r2SCANh predicts that Ta3Y8PbO21 [C2] has an E_form of -3.5 eV per atom.
Measurements on SiO2 (phase not stated) find a formation enthalpy of -910.7 kJ/mol (298 K). r2SCAN predicts that SiO2 [I41/amd] has an E_form of -3.0 eV per atom.
r2SCAN predicts that Ir7Ta [P-3m1] (spin-paired calculation) has an E_form of -0.3 eV per atom.
r2SCAN gives Hf9ZrInGa3C6Sb [P3m1] an E_form of -0.9 eV per atom.
r2SCAN gives ilmenite-type PbCaO3 an E_form of -2.0 eV per atom.
r2SCAN+D4 predicts that (C16H17ONSe)(C16H17O2N) [P1] has an E_form of -0.1 eV per atom.
r2SCAN predicts that FeMnYO4 [Pnma] has an E_form of -2.5 eV per atom.
r2SCAN gives LuNaCl4 [Pbcn] an E_form of -2.4 eV per atom.
r2SCAN+rVV10 gives Ir2Cs3Ge2 [I4/mmm] an E_form of -0.2 eV per atom.
r2SCAN+rVV10 predicts that Ta10As3Se2 [Cmme] has an E_form of -0.5 eV per atom.
r2SCAN gives CrTa48Si15 [P1] an E_form of -0.4 eV per atom.
HSEsol predicts that SrPbSe2 [Fd-3m] has an E_form of -1.4 eV per atom.
r2SCAN gives Zr3O3N2 [Cc] an E_form of -2.9 eV per atom.
Experiment gives Li3PO4 (phase not stated) a formation enthalpy of -2.7152 eV/atom (298.15 K). r2SCAN gives Li3PO4 [P-43m] an E_form of -2.5 eV per atom.
r2SCAN+U gives CrSr3O5 [P4/ncc] an E_form of -2.8 eV per atom.
r2SCAN predicts that Na2Ge3P3 [C2/m] has an E_form of -0.3 eV per atom.
Experimentally, YOF (R-3m) has a formation enthalpy of -1235 kJ/mol (powder, 298 K, oxide melt drop solution calorimetry). r2SCAN predicts that YOF [P21/c] has an E_form of -4.2 eV per atom.
PBEsol gives AgZnSiO5B [I-4] an E_form of -1.9 eV per atom.
r2SCAN+U gives Mo16Mg8O31N [P1] an E_form of -2.2 eV per atom.
r2SCAN gives Mg11Zn4InS16 [I4/mmm] an E_form of -1.3 eV per atom.
HSE06 gives Ta3IrIn3Bi8SbO28 [P1] an E_form of -1.7 eV per atom.
As measured, Tl2Se (phase not stated) has a formation enthalpy of -0.325 eV/atom (298.15 K). r2SCAN+rVV10 predicts that Tl2Se [P63/mmc] has an E_form of -0.4 eV per atom.
As measured, Al2CaO4 (P21/c) has a formation enthalpy of -2327 kJ/mol (298 K). r2SCAN predicts that Al2CaO4 [P21/c] has an E_form of -3.3 eV per atom.
r2SCAN gives ordered ZrSe0.5S0.5 [P42/n] an E_form of -1.3 eV per atom.